{"formula": "MnPd2PtO6", "sg": "Cmmm", "case": "-0.75% biaxial strain in the (001) plane", "xc": "LDA+U", "N(E) within ~0.2 eV of EF [states/eV per atom]": 0.350, "DOS spin polarization near EF [%]": -0.79, "maximum local spin moment [μB]": 4.460}
{"formula": "CdKClBr₂", "sg": "P2₁/m, monoclinic", "xc": "GGA-PBEsol", "softest optical mode frequency at q = 0 (negative if unstable) [cm⁻¹]": 39.66, "mean electronic dielectric constant ε∞": 3.365, "directionally averaged long-wavelength refractive index": 1.834}
{"formula": "Co₂Ce₂Si₃Ge₃", "sg": "C2, monoclinic", "xc": "SevenNet-l3i5 (machine-learned potential)", "volume per atom [Å³ per atom]": 17.0}
{"formula": "AlCuCoTa", "sg": "Pmm2, orthorhombic", "xc": "HSE12", "calculated electronic band gap [eV]": 0.00}
{"formula": "TlSr₂NaCl₆", "sg": "R3, rhombohedral", "xc": "GGA-PBEsol", "softest optical mode frequency at q = 0 (negative if unstable) [cm⁻¹]": 44.01, "mean electronic dielectric constant ε∞": 2.896, "directionally averaged long-wavelength refractive index": 1.702, "refractive index difference ne − no": -0.022}
{"formula": "MoNbSi₄", "sg": "C2/m, monoclinic", "xc": "MS0", "N(E) within ~0.2 eV of EF [states/eV per atom]": 0.271}
{"formula": "Cu3AuInSn", "sg": "P3m1", "xc": "GGA-PBEsol", "softest optical mode frequency at q = 0 (negative if unstable) [cm⁻¹]": 27.08}
{"formula": "AlAgMg₂S₄", "sg": "I4̄2m, tetragonal", "xc": "DFT-LDA", "ΔEf [eV atom⁻¹]": -1.19}
{"formula": "Cu₃K₃P₂", "sg": "R3̄m, rhombohedral", "xc": "GAM", "mean electronic dielectric constant ε∞": 6.314, "directionally averaged long-wavelength refractive index": 2.513}
{"formula": "AlMo7", "sg": "P4/mmm", "xc": "EAM (force field)", "remark": "without LO-TO splitting", "highest Γ-point phonon frequency [cm⁻¹]": 302}
{"formula": "Nb₂ScB₆", "sg": "P6/mmm, hexagonal", "xc": "HSEsol", "bulk modulus [GPa]": 285}
{"formula": "CdZnTe₂", "sg": "P4̄m2, tetragonal", "case": "1/1 superlattice", "xc": "bond-order (force field)", "volume per atom [Å³ per atom]": 30.6}
{"formula": "Ni4GaGe3", "sg": "Im-3m", "xc": "r²SCAN", "ΔEf [eV atom⁻¹]": -0.06}
{"formula": "SrAuZn3", "sg": "I4mm", "xc": "GGA-PBEsol", "bulk modulus [GPa]": 66}
{"formula": "L12 MnPt3", "sg": "Pm-3m", "case": "+1.6% biaxial strain in the (110) plane, other dimensions held", "xc": "GGA-PBEsol", "remark": "without LO-TO splitting", "highest Γ-point phonon frequency [cm⁻¹]": 198}
{"formula": "stannite Cu2CdSiTe4", "sg": "I-42m", "case": "-3% uniaxial strain along [100], other dimensions held", "xc": "r²SCAN", "remark": "without LO-TO splitting", "highest Γ-point phonon frequency [cm⁻¹]": 364}
{"formula": "RaSrSTe", "sg": "R3m", "case": "+1% uniaxial strain along [0001]", "xc": "MS-B86bl", "volume per atom [Å³ per atom]": 37.7}
{"formula": "FeGe", "sg": "Pm3̄m, cubic", "xc": "rVV10", "calculated electronic band gap [eV]": 0.00, "expt.": "FeGe (hexagonal kagome (CoSn type), P6/mmm): band gap 0 eV (metallic, no gap)"}
{"formula": "Sc2Se3", "sg": "Immm", "xc": "DFT-LDA", "calculated minimum direct band gap [eV]": 1.107, "expt.": "Sc2Se3 (Fddd): band gap 2.13 eV"}
{"formula": "HfSi₄C₅", "sg": "P3m1, trigonal", "xc": "SevenNet-0 (machine-learned potential)", "remark": "doubtful: the cell is unstable against strain in DFT", "GH [GPa]": 79.71, "modulus of elasticity (Hill average) [GPa]": 212.0, "elastic tensor component C11 [GPa]": 357.8, "elastic tensor component C12 [GPa]": 141.8, "elastic tensor component C13 [GPa]": 117.3, "elastic tensor component C33 [GPa]": 401.1}
{"formula": "CaBa₄Te₅", "sg": "I4/mmm, tetragonal", "xc": "GGA-PBEsol", "bulk modulus [GPa]": 33}
{"formula": "Ga₃PO₇", "sg": "R3m, rhombohedral", "xc": "r²SCAN", "volume per atom [Å³ per atom]": 11.0, "expt.": "volume 10.98 Å³/atom (293 K, diffraction)"}
{"formula": "Al₃AsSb₂", "sg": "I4̄m2, tetragonal", "case": "biaxially strained by -2.4% in the (001) plane", "xc": "optB86b-vdW", "strain energy Es [meV/atom]": 8.958, "mean in-plane normal stress in the tension-positive convention [GPa]": -2.229}
{"formula": "IrSrGe₂", "sg": "R3̄m, rhombohedral", "xc": "PET-OMAD-S (machine-learned potential)", "remark": "without LO-TO splitting", "highest Γ-point phonon frequency [cm⁻¹]": 198}